Computed values

compound & space group & case & method & result & expt. \\
\hline
anti-CdCl2-type diyttrium carbide & - & - & DFT (r2SCAN) & formation energy per atom -0.42 eV per atom & - \\
L12 PdCu3 & Pm-3m & - & HSEsol & average volume per atom 12.3 Å³/atom & volume 12.56 Å³/atom (diffraction) \\
C & Fd-3m & on the r2SCAN structure & r²SCAN with independent particles and r²SCAN's gap & electronic contribution to the dielectric constant 5.70 & electronic permittivity 5.7 (diamond, from n squared) \\
Pd2ZrGa & Fm-3m & - & r²SCAN+rVV10 & cohesive energy 5.23 eV per atom & - \\
GdIr2 & Fd-3m & - & DFT (r2SCAN) & average volume per atom 18.1 Å³/atom & volume 17.93 Å³/atom (diffraction) \\
monoclinic CaSi$_2$O$_5$ & - & - & rVV10 & bulk modulus B$_0$ 164 GPa & bulk modulus 178.2 GPa (titanite structure, A2/a, isothermal, high-pressure phase, K' fixed at 4, high-pressure X-ray diffraction) \\
MgAgAs-type hafnium nickel tin & - & - & RPBE & C$_{33}$ 224 GPa; C$_{44}$ 70.2 GPa; C$_{66}$ 70.2 GPa & - \\
ZnSO$_4$·7H$_2$O & P2$_1$2$_1$2$_1$ & - & B3LYP & C$_{33}$ 32.2 GPa; C$_{44}$ 11.0 GPa; C$_{66}$ 17.8 GPa & - \\